Simulation summary

Within GGA-PBE, CoNi₅Al₆ (P2/m) (under biaxial strain of -0.8% in the (001) plane) is found to have a mean atomic volume of 12.0 Å^3/atom.
Ti₃PtSi₄ (Pm) was studied in GGA-PBEsol, where its mean atomic volume equals 14.5 Å^3/atom.
Pb5SSe4 (Immm) was studied in GGA-PBE, where its mean atomic volume equals 29.5 Å^3/atom.
LiCdH₂ (P4/mmm) (2.5 GPa) was studied in r2SCAN meta-GGA, where its mean atomic volume equals 11.2 Å^3/atom.
Within PET-OMat-S (machine-learned potential), KLaSn₂O₆ (P4/mmm) (under biaxial strain of +1.6% in the (001) plane) is found to have a mean atomic volume of 14.2 Å^3/atom.
IrPtNi₆Si₈ (Pm) (under biaxial strain of +1.2% in the (001) plane) was studied in GGA-PBEsol, where its mean atomic volume equals 12.7 Å^3/atom.
TaNbO₅ (Pmc2₁) was studied in LDA+U, where its mean atomic volume equals 15.9 Å^3/atom.
Within r2SCAN meta-GGA, Pb₂FeTaO₆ (Fm-3m) (+3% [111] uniaxial strain) (remark: not the ground state) is found to have a mean atomic volume of 13.0 Å^3/atom.
Within GGA-PBEsol, BaCaTi₂O₆ (Imm2) (under biaxial strain of +2% in the (100) plane) is found to have a mean atomic volume of 12.6 Å^3/atom.
Within DFT-LDA, γ′-Ni₃Ga is found to have a mean atomic volume of 10.6 Å^3/atom.
TaNb₂P₃ (Immm) was studied in GGA-PBEsol, where its mean atomic volume equals 16.0 Å^3/atom.
Within rigid-ion Morse (force field), SnGeO₄ (Cmmm) (+1.5% [100] uniaxial strain) is found to have a mean atomic volume of 10.7 Å^3/atom.
Within PET-MAD-S 1.6 (machine-learned potential), BaZnF₄ (Cmc2₁) is found to have a mean atomic volume of 14.8 Å^3/atom. When it is measured, the volume is 14.81 Å³/atom (100 K, diffraction).
Li6O2ClBr (P4/mmm) was studied in GGA-PBE, where its mean atomic volume equals 12.2 Å^3/atom.
Co₃PtSi₄ (R3) was studied in GFN1-xTB (tight binding), where its mean atomic volume equals 12.6 Å^3/atom.
W₃MoS₈ (Pmm2) (under biaxial strain of +0.8% in the (010) plane) was studied in PBE+D3(BJ), where its mean atomic volume equals 17.6 Å^3/atom.
In₂PSb (P3m1) (under biaxial strain of -2.4% in the (10-10) plane) was studied in GGA-PBEsol, where its mean atomic volume equals 28.7 Å^3/atom.
Within PET-OMat-S (machine-learned potential), Pb₂CdAs₂ (Cmc2₁) is found to have a mean atomic volume of 28.6 Å^3/atom.
TiV₂MoN₄ (P-3m1) (P-3m1-ordered, unlike-pair fraction 9%) was studied in SevenNet-l3i5 (machine-learned potential), where its mean atomic volume equals 9.5 Å^3/atom.
Within r2SCAN meta-GGA, Ga3AlAs3Sb (Amm2) is found to have a mean atomic volume of 24.3 Å^3/atom.
Within PET-MAD-S 1.6 (machine-learned potential), Mg₂BVO₆ (R3) (-1.5% [11-20] uniaxial strain) is found to have a mean atomic volume of 9.4 Å^3/atom.
Within MACE-MPA-0 (machine-learned potential), ScCu₃In₂O₆ (C2/m) (under biaxial strain of +2.4% in the (001) plane) is found to have a mean atomic volume of 14.4 Å^3/atom.
V₇MnO₁₂ (R-3) was studied in PBE+U, where its mean atomic volume equals 10.6 Å^3/atom.
Within GGA-PBEsol, ZrTi₅N₆ (C2/m) (+2.4% [010] uniaxial strain) is found to have a mean atomic volume of 9.9 Å^3/atom.
Within MACE-MPA-0 (machine-learned potential), VNb₂CN₂ (Immm) is found to have a mean atomic volume of 10.4 Å^3/atom.
V₂SSeTe₂ (P3m1) was studied in PBE+D3(BJ), where its mean atomic volume equals 20.4 Å^3/atom.
Within PW91, La₂Au₄AgAl (R-3m) is found to have a mean atomic volume of 22.1 Å^3/atom.
Within revPBE, PtSn4 (Ccce) (-1% biaxial strain in the (001) plane) is found to have a mean atomic volume of 25.3 Å^3/atom. In the lab, unstrained PtSn4 (Ccce) shows a volume of 23.39 Å³/atom (diffraction).
ZnSn2GeO4 (Cm) was studied in rev-vdW-DF2, where its mean atomic volume equals 15.2 Å^3/atom.
Within SevenNet-0 (machine-learned potential), IrCo₂Pt (I-4m2) (under biaxial strain of +1% in the (100) plane) is found to have a mean atomic volume of 13.1 Å^3/atom.
GeC (P6₃/mmc) (0.5 GPa) was studied in r2SCAN+D3(BJ), where its mean atomic volume equals 15.9 Å^3/atom.
Cd₂Sn₄S₃Se₃ (P2/m) (under biaxial strain of +2% in the (100) plane) was studied in GGA-PBEsol, where its mean atomic volume equals 24.3 Å^3/atom.